Ba$_2$ZrSnO$_6$ (space group I4/m) by DFT (PBEsol) => softest optical mode frequency at q = 0 (negative if unstable) 34.54 cm-1, lattice thermal conductivity at 300 K, averaged over x, y and z 5.668 W/(m·K), κ$_L$ (⊥ c, 300 K) 5.831 W/(m·K), isotopically pure lattice thermal conductivity κ$_{pure}$ at 300 K, averaged over x, y and z 5.717 W/(m·K)
SrCaPBr (space group R3m) by PET-MAD-S 1.6+D3(BJ) (machine-learned potential) => formation energy from the elements -1.91 eV/atom
Cs$_2$ZnF$_5$ (space group P4/mmm), +2% biaxial strain in the (001) plane, other dimensions held by MS-PBEl => strain-induced change in total energy 0.925 meV/atom, ⟨σ$_∥$⟩ (tension positive) 0.561 GPa
GaAlS$_2$Se (space group Cm), +1% biaxial strain in the (100) plane by DFT (PBEsol) (remark: without LO-TO splitting) => ω$_{max}$(Γ) 484 cm-1
rhombohedral tungsten disulphide, +1.5% shear strain between [1-100] and [11-20] by rev-vdW-DF2 => strain-induced change in total energy 1.195 meV/atom, shear stress 1.423 GPa
MgZrMn$_4$ (space group F$\bar{4}$3m) by MS0 => mean density of states in a window of roughly ±0.2 eV centred on E$_F$ 0.992 states/eV per atom
ScSeF (space group C2/m), on the lattice of InSeF by r2SCAN+D3(BJ) => theoretical bandgap 2.28 eV
ZrS$_2$ (zirconium(IV) sulfide) (space group C2/m) by r2SCAN+D3(BJ) => volume 23.0 Å³/atom
KCaClBr$_2$ (space group Cmcm) by PET-OMat-S (machine-learned potential) => G$_{Hill}$ 9.54 GPa, VRH Young's modulus 24.43 GPa, polycrystalline Poisson's ratio ν (Hill average) 0.280, longitudinal sound velocity v$_l$ (polycrystalline) 3.310 km s⁻¹, shear sound speed (polycrystalline) 1.830 km s⁻¹, elastic-constant Debye temperature T$_D$ 191.2 K
GdFe2 (space group Fd-3m) by rVV10+U (remark: not the ground state) => mean density of states in a window of roughly ±0.2 eV centred on E$_F$ 1.270 states/eV per atom, spin polarization near E$_F$ -21.75 %, largest single-site spin moment (m$_{max}$) 6.861 Bohr magnetons
Ca$_6$Mg$_3$Ag$_2$Au (space group Cmmm) by PET-OMAD-S (machine-learned potential) => formation energy from the elements -0.27 eV/atom
LiNbO3 (space group P4mm) by DFT (PBEsol) => softest optical mode frequency at q = 0 (negative if unstable) 167.5 cm-1
Tl$_3$OI (space group Pm$\bar{3}$m) by hybrid DFT (HSE06) => formation energy from the elements -0.41 eV/atom
δ-gallium(III) oxide, at 1.5 GPa by DFT (r2SCAN) => a-axis lattice constant 9.243 Å, density 6.308 g cm⁻³, average nearest-neighbor distance ⟨d$_{NN}$⟩ 1.933 Å, minimum first-shell distance around O 1.928 Å, distance from oxygen to the furthest atom in its first coordination sphere 2.039 Å, change in cell volume -0.690 % [expt.: Ga2O3 (Ia-3): a = 9.255 Å (film, X-ray diffraction); Ga2O3 (hexagonal) at ambient pressure: density 6440 kg/m³]
Mg$_6$Ga$_3$Si$_2$Ge (space group C2), -0.8% biaxial strain in the (001) plane by PET-OMAD-S (machine-learned potential) (remark: without LO-TO splitting) => ω$_{max}$(Γ) 327 cm-1
Ca2MgN2 (space group C2/m), +1% biaxial strain in the (001) plane by DFT (LDA) => strain-induced change in total energy 1.676 meV/atom, ⟨σ$_∥$⟩ (tension positive) 1.563 GPa
CuScAl$_4$O$_8$ (space group R3m) by HSEsol => m$_e$* 0.43 m_e
CdMg3SeTe3 (space group Amm2) by PET-OMat-S+D3(BJ) (machine-learned potential) => formation energy from the elements -0.76 eV/atom
Cu$_3$Ga$_2$Al (space group P4/mmm), on the lattice of Ni3Ga2Al by SCAN => mean density of states in a window of roughly ±0.2 eV centred on E$_F$ 0.300 states/eV per atom
NaSbF$_6$ (sodium hexafluoroantimonate(V)) (space group R$\bar{3}$) by PET-MAD-S 1.6 (machine-learned potential) => volume 14.8 Å³/atom [expt.: NaSbF6 (Fm-3m): volume 17.13 Å³/atom (diffraction)]
Bi2SO6 (space group Ccce) by DFT (PBEsol) => volume 13.2 Å³/atom
ZnIn6SnN8 (space group P-42m) by PET-OMat-S (machine-learned potential) => G$_{Hill}$ 57.20 GPa, VRH Young's modulus 148.0 GPa, C$_{11}$ 166.3 GPa, C$_{12}$ 97.93 GPa, C$_{13}$ 96.78 GPa, C$_{33}$ 160.1 GPa
BaCu2S2 (space group I41/amd) by LC-ωPBE => volume 24.9 Å³/atom [expt.: BaCu2S2 (Pnma): volume 19.51 Å³/atom (diffraction)]
Mg$_3$RuGa$_3$Ge$_2$ (space group P$\bar{6}$2m) by DFT (PBEsol) => compression modulus 76 GPa